Task: estimate the DFT-PBEsol result for Cs2HgS2 (Pbam) (-1.2% biaxial strain in the (010) plane).
Answer: hole mass (harmonic mean over directions) 2.672 m_e, energy relative to the unstrained cell 0.902 meV/atom and mean in-plane stress, positive in tension -0.310 GPa

Task: estimate the Tersoff (force field) result for Ge$_{3}$Si (R3m) ((10$\bar{1}$0)-plane biaxial strain: -1%) (remark: without LO-TO splitting).
Answer: top optical phonon 438 cm-1

Task: estimate the PET-OMAD-S (machine-learned potential) result for TaNbC2 (P-6m2).
Answer: energy of formation -0.4 eV/atom

Task: estimate the DFT-PBEsol result for Cu$_{2}$ZnSnS$_{3}$Se (P1) (remark: doubtful: the gap is so narrow that the bands may be crossed or inverted).
Answer: calculated band gap 0.1 eV

Task: estimate the PBE+U result for Cs3VGe2O7 (C2/c).
Answer: net moment 0.0 μB/atom

Q: What does DFT-PBEsol give for HfTiN$_{2}$ (P4/mmm) (at 10 gigapascals)?
A: The density of states within about 0.2 eV of the Fermi level is 0.374 states/eV per atom and the mean Fermi velocity is 7.962 10⁵ m/s.

Task: estimate the DFT (LDA) result for Sb$_{2}$O$_{3}$ (Pccn).
Answer: calculated smallest direct gap 1.844 eV
When Sb2O3 (Pccn) is measured, the band gap is 3.32 eV (powder, UV-Vis diffuse reflectance).

Task: estimate the DFT (r2SCAN) result for MnTi$_{2}$PbO$_{6}$ (R3) (remark: doubtful).
Answer: mean electron mass 2.03 m_e